Sc2GeTe (space group R-3m, rhombohedral); r2SCAN+rVV10; bulk modulus B 74 GPa
ScZrMoTc3 (space group R3m); DFT (r2SCAN); bulk modulus B 206 GPa
BiGeTe3 (space group P-31m, trigonal); r2SCAN+rVV10; bulk modulus B 24 GPa
Co2Pt (space group Cmcm, orthorhombic); DFT (r2SCAN); bulk modulus B 221 GPa
Na6Mg3CrSi2O12 (space group P1); r2SCAN+U; bulk modulus B 77 GPa
Mo2Co (space group I4/mcm); DFT-PBEsol; bulk modulus B 286 GPa
TiPt8 (space group I4/mmm); DFT (r2SCAN); bulk modulus B 266 GPa
AlSiSe3 (space group P-31m, trigonal); r2SCAN+rVV10; bulk modulus B 37 GPa
YNi4B (space group P6/mmm, hexagonal); DFT-PBEsol; bulk modulus B 179 GPa
TiP2O7 (titanium pyrophosphate) (space group P21/c, monoclinic); r2SCAN+rVV10; bulk modulus B 34 GPa; vs experiment: TiP2O7 (Pa-3): bulk modulus 42 GPa (high-pressure synchrotron X-ray powder diffraction)
HfSnS3 (space group Cmc21, orthorhombic); r2SCAN+rVV10; bulk modulus B 42 GPa
Ti3Al2O (space group P4132); DFT (r2SCAN); bulk modulus B 158 GPa
SnBi2Sb2 (space group R-3m, rhombohedral); r2SCAN+rVV10; bulk modulus B 57 GPa
CdSnAsP (space group I212121, orthorhombic); r2SCAN+rVV10; bulk modulus B 62 GPa
ordered CsCdIn0.5Al0.5Te3 (space group C2/c, monoclinic); DFT (r2SCAN); bulk modulus B 21 GPa
alpha-bismuth triborate (space group C2, monoclinic); DFT (r2SCAN); bulk modulus B 52 GPa; vs experiment: bulk modulus 38 GPa (high-pressure powder XRD)